Simulation summary

Compound  Symmetry  System  Theory  Remark  Result  measured
Mg2TlCd  F-43m  -  MS2  -  E_form 0.03 eV per atom  -
W2MoCrN4  P-3m1, No. 164  -1% uniaxial strain along [0001]  r2SCAN  doubtful  E(ε) − E(0) 2.015 meV atom⁻¹; σ (uniaxial, tension positive) -6.921 GPa  -
CrMnGe  Ima2, No. 46  -  PBE  -  total magnetic moment per atom 0.24 μB per atom  -
BaCdPF  P4/nmm  +1.5% biaxial strain in the (001) plane  HSE06@PBE  -  calculated energy band gap 1.74 eV  -
MgZnO2  P-3m1, No. 164  +1.2% uniaxial strain along [11-20]  PET-MAD-S 1.6 (machine-learned potential)  without LO-TO splitting  highest Γ-point phonon frequency 666 1/cm  -
Hf3Ti2N5  R-3m, No. 166  -  PBEsol  -  average volume per atom 10.6 Å³ per atom  -
A-type lanthanum oxide  -  -  PET-OMAD-S (machine-learned potential)  doubtful: it relaxed to a cell whose proportions differ from the given one's by over 8%  average volume per atom 15.8 Å³ per atom  La2O3 (Ia-3): volume 18.62 Å³/atom (diffraction)
marcasite iron disulfide  Pnnm, No. 58  +0.8% uniaxial strain along [001]  PBE  -  calculated lowest direct band-gap energy E_dir 1.197 eV  -
PZT 50/50  P4/mmm, No. 123  at 5 GPa  PBE  -  cell parameter a 5.695 Å; lattice constant c 4.067 Å; density 8.177 g/cc; nearest-neighbor distance averaged over all atoms 2.153 Å; d_min(Ti–first shell) 1.948 Å; longest Ti–neighbour distance in the first coordination sphere 2.033 Å  -
InAl2P3  Cmc21, No. 36  -2.25% biaxial strain in the (001) plane  GLLB-SC  doubtful: the k-points may have missed a band edge, or a crossing of bands  average electron effective mass 0.40 m₀  -
zinc-blende gallium phosphide  -  -  HSE06  -  calculated lowest direct band-gap energy E_dir 2.636 eV  smallest direct gap 2.9 eV (extrapolated to 0 K, photoconductivity)
Na4Mg2SeS3  P1, No. 1  -  r2SCAN  -  relative energy E_rel (reference: Fmm2 ordering) -0.017 meV atom⁻¹  -
fluorite-type PtAl2  Fm-3m  -1% biaxial strain in the (001) plane  PBEsol  -  lowest Γ-point phonon frequency excluding acoustic modes (imaginary reported as negative) 244.4 1/cm  -
Ba3HfZrO7  I4mm  -  PBEsol  -  E_form -3.31 eV per atom  -
AgV3O2F6  P21/c, No. 14  -  r2SCAN  -  maximum local spin moment 1.960 Bohr magnetons  -
Rb3GaO3  C2/m, No. 12  -  PBEsol  -  avg. 1NN shell distance (Rb site) 2.937 Å  -
HfVO4  R-3m, No. 166  -  vdW-DF-cx  -  total magnetic moment per atom 0.17 μB per atom  -
ZrMoS4  P-6m2, No. 187  -0.75% uniaxial strain along [11-20]  PBE+D3(BJ)  -  E(ε) − E(0) 0.421 meV atom⁻¹; σ (uniaxial, tension positive) -0.952 GPa  -
TiHfSi  P63/mmc, No. 194  -1.2% biaxial strain in the (0001) plane  PET-OMAD-S (machine-learned potential)  without LO-TO splitting  highest Γ-point phonon frequency 367 1/cm  -
BaCaTi2O6  Pmm2, No. 25  -  PBE  -  hole effective mass (harmonic mean over directions) 1.198 m₀  -
AlNO4  P3121  +3% shear strain between [0001] and [1-100]  PET-MAD-S 1.6 (machine-learned potential)  -  E(ε) − E(0) 1.524 meV atom⁻¹; shear stress component 1.589 GPa  -
W2SSe3  -  two-dimensional structure, +3% uniaxial strain in its plane, at right angles to a shortest lattice vector  HSE06@PBE  doubtful  VBM depth below vacuum 5.31 eV  -
Hf2GeSiO8  I-4m2, No. 119  on the lattice of Hf2SnSiO8  PBEsol  -  hole effective mass (harmonic mean over directions) 2.522 m₀  -
Zn3SeTe2  P3m1, No. 156  -  PBE+D3(BJ)  -  E_form -0.47 eV per atom  -